MnCoPd2Cu8 in I4mm, on the lattice of MnCoPd2Ni8 by DFT-PBEsol -> density of states within about 0.4 eV of the Fermi level 0.542 states/eV per atom, spin polarisation near the Fermi level -18.01 %, largest spin moment on one atom 3.205 μB
Ba3Cu4Sb4 in C2/m, at 8 GPa by DFT-PBEsol -> density of states within about 0.4 eV of the Fermi level 0.258 states/eV per atom
Ti2MnFe in No. 123, P4/mmm configuration, 67% heteroatomic pairs by DFT (r2SCAN) (remark: doubtful) -> density of states within about 0.4 eV of the Fermi level 0.693 states/eV per atom, spin polarisation near the Fermi level -62.51 %, largest spin moment on one atom 1.298 μB, orbital moment of the most magnetic element 0.020 μB, energy relative to the Fm-3m order -6.868 meV/atom
TiNb2MoS8 in No. 44 by rev-vdW-DF2 -> density of states within about 0.4 eV of the Fermi level 0.653 states/eV per atom
Ta3Nb4Co6 in No. 166, -1.5% biaxial strain parallel to (0001) by DFT-PBEsol -> density of states within about 0.4 eV of the Fermi level 1.048 states/eV per atom, energy relative to the unstrained cell 9.102 meV/atom, mean in-plane stress, positive in tension -6.721 GPa
Ag3Au5Al6 in No. 38, external pressure of 10 GPa by MVS (remark: doubtful) -> density of states within about 0.4 eV of the Fermi level 0.170 states/eV per atom
Zr2Nb3CrN6 in P3m1, spins alternating (0001) planes by DFT-PBEsol -> density of states within about 0.4 eV of the Fermi level 0.414 states/eV per atom, largest spin moment on one atom 1.879 μB, energy relative to the ferromagnetic start 0.14 meV per Cr atom
Sn3CuNi2 in No. 167, at the lattice parameters of Sn3CuAg2 by DFT-PBEsol -> density of states within about 0.4 eV of the Fermi level 0.624 states/eV per atom, shear modulus (Hill average) 24.80 GPa, Young's modulus (Hill average) 59.02 GPa, elastic constant C11 59.24 GPa, elastic constant C12 15.52 GPa, elastic constant C13 18.01 GPa
GaNi3 in No. 166 by TM -> density of states within about 0.4 eV of the Fermi level 0.846 states/eV per atom, spin polarisation near the Fermi level -30.25 %, largest spin moment on one atom 0.251 μB
La4Ni8CuAgSb6 in I-42m by DFT-PBEsol -> density of states within about 0.4 eV of the Fermi level 0.566 states/eV per atom
Ti2TaMoGe2 in No. 26, at the lattice parameters of Hf2TaMoGe2 by DFT-PBEsol -> density of states within about 0.4 eV of the Fermi level 0.450 states/eV per atom
Y4Au4SiGe3 in No. 8, -2.4% biaxial strain parallel to (010) by optB88-vdW -> density of states within about 0.4 eV of the Fermi level 0.367 states/eV per atom
In6PBi2Sb3 in Cm, +2% uniaxial strain along [001] by DFT (r2SCAN) -> density of states within about 0.4 eV of the Fermi level 0.074 states/eV per atom, energy relative to the unstrained cell 2.216 meV/atom, uniaxial stress, positive in tension 1.057 GPa
NpGa3 in No. 123 by DFT-PBEsol (remark: not the ground state) -> density of states within about 0.4 eV of the Fermi level 1.710 states/eV per atom, largest spin moment on one atom 3.319 μB [lab value: NpGa3 (Pm-3m): ordered moment = 1.5 μB (for Np, Mössbauer spectroscopy)]
vanadium disilicide (VSi2) in No. 62 by MS0 -> density of states within about 0.4 eV of the Fermi level 0.601 states/eV per atom
μ-Nb6Co7 in R-3m by DFT (r2SCAN) -> density of states within about 0.4 eV of the Fermi level 0.997 states/eV per atom, spin polarisation near the Fermi level -9.62 %, largest spin moment on one atom 1.872 μB